When monoclinic intermetallic Ti$_{2}$MoCo in #10 is calculated with PBE, the near-Fermi-level density of states (DOS, window half-width ≈ 0.2 eV) is 1.013 states/eV per atom and the mean magnitude of the group velocity on the Fermi surface is 2.903 10⁵ m/s.

When AuPtCd2Pb2 in F222 is calculated with PBE (remark: doubtful), the near-Fermi-level density of states (DOS, window half-width ≈ 0.2 eV) is 0.494 states/eV per atom.

When bcc Fe in Im-3m is calculated with r2SCAN, the near-Fermi-level density of states (DOS, window half-width ≈ 0.2 eV) is 0.750 states/eV per atom, the mean magnitude of the group velocity on the Fermi surface is 4.449 10⁵ m/s, the spin polarization P close to the Fermi level is -67.71 %, the G$_{H}$ is 65.03 GPa, the Young's modulus (Voigt–Reuss–Hill average) is 172.8 GPa and the elastic tensor component C$_{11}$ is 216.0 GPa. In experiments on it, the shear modulus is 81.2 GPa (polycrystal, 10 MHz pulse-echo), the Young's modulus is 210 GPa (welded) and the C11 is 237 GPa (α, bcc, single crystal, 298 K).

When Fe3Co4Pt in Cmmm (-2.4% uniaxial strain along [001]) is calculated with PBEsol, the near-Fermi-level density of states (DOS, window half-width ≈ 0.2 eV) is 0.673 states/eV per atom, the spin polarization P close to the Fermi level is -39.06 %, the largest single-site spin moment (m$_{max}$) is 2.725 Bohr magnetons, the strain energy per atom is 2.116 meV/atom and the σ (uniaxial, tension positive) is -1.966 GPa.

When rhombohedral VSe$_{2}$ (vanadium selenide) in #166 (on the lattice of TaSe2) is calculated with PBE+D3(BJ) (remark: doubtful), the near-Fermi-level density of states (DOS, window half-width ≈ 0.2 eV) is 0.513 states/eV per atom, the spin polarization P close to the Fermi level is 16.70 % and the ħω_p,c is 0.667 eV.

When monoclinic Ni$_{3}$Ga$_{2}$Sb$_{2}$ (nickel gallium antimonide) in #12 (-1.5% uniaxial strain along [100]) is calculated with PBE, the near-Fermi-level density of states (DOS, window half-width ≈ 0.2 eV) is 0.471 states/eV per atom, the strain energy per atom is 1.588 meV/atom and the σ (uniaxial, tension positive) is -1.820 GPa.

We ran revPBE on SbIn in Pm-3m (on the lattice of RhIn) and found that its near-Fermi-level density of states (DOS, window half-width ≈ 0.2 eV) is 0.407 states/eV per atom and its mean magnitude of the group velocity on the Fermi surface is 16.01 10⁵ m/s.

We ran LDA on hexagonal NbReS$_{2}$Se$_{2}$ in #187 (-1.5% biaxial strain in the (0001) plane) and found that its near-Fermi-level density of states (DOS, window half-width ≈ 0.2 eV) is 0.740 states/eV per atom.

When Ni5AuSn2 in Amm2 (-1.5% uniaxial strain along [010]) is calculated with PBE, the near-Fermi-level density of states (DOS, window half-width ≈ 0.2 eV) is 0.582 states/eV per atom.

We ran RPBE on tetragonal Sr$_{2}$TiMnO$_{6}$ (strontium titanium manganese oxide) in #123 (remark: not the ground state; doubtful) and found that its near-Fermi-level density of states (DOS, window half-width ≈ 0.2 eV) is 0.144 states/eV per atom and its spin polarization P close to the Fermi level is 39.79 %.

We ran rSCAN on hexagonal BaTiTe$_{3}$ (barium titanium telluride) in #194 (+2% biaxial strain in the (0001) plane) and found that its near-Fermi-level density of states (DOS, window half-width ≈ 0.2 eV) is 0.382 states/eV per atom.

We ran PBEsol on monoclinic HfSi$_{3}$C$_{2}$Ge$_{2}$ in #8 and found that its near-Fermi-level density of states (DOS, window half-width ≈ 0.2 eV) is 0.127 states/eV per atom.

When LaHg2 in P6/mmm is calculated with PBEsol, the near-Fermi-level density of states (DOS, window half-width ≈ 0.2 eV) is 0.691 states/eV per atom, the mean magnitude of the group velocity on the Fermi surface is 5.594 10⁵ m/s, the orientationally averaged unscreened plasma frequency is 5.096 eV, the free-carrier plasma energy in the ab plane is 4.396 eV, the ħω_p,c is 6.264 eV and the directionally averaged resistivity–mean free path product is 11.83 10⁻¹⁶ Ω m².

We ran r2SCAN on FeAl2B6 in R-3m and found that its near-Fermi-level density of states (DOS, window half-width ≈ 0.2 eV) is 0.188 states/eV per atom, its spin polarization P close to the Fermi level is -6.22 % and its largest single-site spin moment (m$_{max}$) is 2.399 Bohr magnetons.

We ran LDA on hexagonal HfMoN$_{2}$ (hafnium molybdenum nitride) in #187 and found that its near-Fermi-level density of states (DOS, window half-width ≈ 0.2 eV) is 0.433 states/eV per atom.

We ran r2SCAN+rVV10 on a sheet of WTiTe$_{4}$ (tungsten titanium telluride) and found that its near-Fermi-level density of states (DOS, window half-width ≈ 0.2 eV) is 0.725 states/eV per atom.

We ran RPBE on AuCrS2 in No. 164 (remark: doubtful) and found that its near-Fermi-level density of states (DOS, window half-width ≈ 0.2 eV) is 0.126 states/eV per atom and its spin polarization P close to the Fermi level is 68.71 %.

When rhombohedral intermetallic In$_{2}$CoNiBi$_{2}$ in #160 (+2.25% uniaxial strain along [0001]) is calculated with LDA, the near-Fermi-level density of states (DOS, window half-width ≈ 0.2 eV) is 0.703 states/eV per atom.

When rhombohedral TiVCN in #160 (on the lattice of TiNbCN) is calculated with PBE, the near-Fermi-level density of states (DOS, window half-width ≈ 0.2 eV) is 0.498 states/eV per atom and the mean magnitude of the group velocity on the Fermi surface is 3.699 10⁵ m/s.

When trigonal NbMoN (niobium molybdenum nitride) in #156 is calculated with TPSS, the near-Fermi-level density of states (DOS, window half-width ≈ 0.2 eV) is 0.657 states/eV per atom and the mean magnitude of the group velocity on the Fermi surface is 5.429 10⁵ m/s.

When orthorhombic intermetallic Ag$_{2}$InAl$_{3}$ in #42 is calculated with vdW-DF, the near-Fermi-level density of states (DOS, window half-width ≈ 0.2 eV) is 0.376 states/eV per atom.

We ran LAK on hexagonal intermetallic Ru$_{3}$Ga in #194 (remark: doubtful: the average over energy may be far from the value at the Fermi level itself, and can even change the other way) and found that its near-Fermi-level density of states (DOS, window half-width ≈ 0.2 eV) is 0.735 states/eV per atom.

When hexagonal WPtS$_{4}$ (tungsten platinum sulfide) in #187 is calculated with PBEsol, the near-Fermi-level density of states (DOS, window half-width ≈ 0.2 eV) is 0.527 states/eV per atom.

When Co3Au3PdZn in P4mm is calculated with PBEsol, the near-Fermi-level density of states (DOS, window half-width ≈ 0.2 eV) is 1.044 states/eV per atom, the spin polarization P close to the Fermi level is -73.47 % and the largest single-site spin moment (m$_{max}$) is 1.841 Bohr magnetons.

When tetragonal intermetallic Pt$_{2}$CuIn in #123 is calculated with PBEsol, the near-Fermi-level density of states (DOS, window half-width ≈ 0.2 eV) is 0.268 states/eV per atom, the mean magnitude of the group velocity on the Fermi surface is 6.263 10⁵ m/s, the orientationally averaged unscreened plasma frequency is 5.034 eV, the free-carrier plasma energy in the ab plane is 4.463 eV, the ħω_p,c is 6.016 eV and the directionally averaged resistivity–mean free path product is 15.52 10⁻¹⁶ Ω m².

When TaNbW2 in F-43m is calculated with r2SCAN, the near-Fermi-level density of states (DOS, window half-width ≈ 0.2 eV) is 0.694 states/eV per atom and the mean magnitude of the group velocity on the Fermi surface is 6.848 10⁵ m/s.

When cubic intermetallic Pd$_{3}$Fe in #221 (on the lattice of Ni3Fe) is calculated with PBEsol, the near-Fermi-level density of states (DOS, window half-width ≈ 0.2 eV) is 0.984 states/eV per atom, the mean magnitude of the group velocity on the Fermi surface is 3.073 10⁵ m/s, the spin polarization P close to the Fermi level is -51.87 %, the largest single-site spin moment (m$_{max}$) is 2.760 Bohr magnetons, the orientationally averaged unscreened plasma frequency is 7.289 eV and the directionally averaged resistivity–mean free path product is 5.608 10⁻¹⁶ Ω m². When unstrained Pd3Fe (Cu3Au (L1_2) type, ordered, Pm-3m) is measured, the ordered moment is 3 μB (for Fe, extrapolated to 0 K, neutron diffraction and magnetization).

When Hg2Sn in Fm-3m is calculated with LDA, the near-Fermi-level density of states (DOS, window half-width ≈ 0.2 eV) is 0.344 states/eV per atom, the mean magnitude of the group velocity on the Fermi surface is 11.07 10⁵ m/s, the elastic tensor component C$_{11}$ is 53.42 GPa, the elastic tensor component C$_{12}$ is 51.26 GPa and the elastic tensor component C$_{44}$ is -2.27 GPa.

When hexagonal Rh in #194 is calculated with r2SCAN, the near-Fermi-level density of states (DOS, window half-width ≈ 0.2 eV) is 1.435 states/eV per atom.

We ran RPBE on NbMo in Cmmm (+5.4% shear strain between [010] and [001]) and found that its near-Fermi-level density of states (DOS, window half-width ≈ 0.2 eV) is 0.635 states/eV per atom and its mean magnitude of the group velocity on the Fermi surface is 7.494 10⁵ m/s.

We ran LDA on rhombohedral Al$_{4}$Te$_{3}$ (aluminum telluride) in #166 and found that its near-Fermi-level density of states (DOS, window half-width ≈ 0.2 eV) is 0.371 states/eV per atom.

We ran LAK on rhombohedral La$_{2}$PtSnO$_{6}$ (lanthanum platinum tin oxide) in #148 and found that its near-Fermi-level density of states (DOS, window half-width ≈ 0.2 eV) is 0.446 states/eV per atom.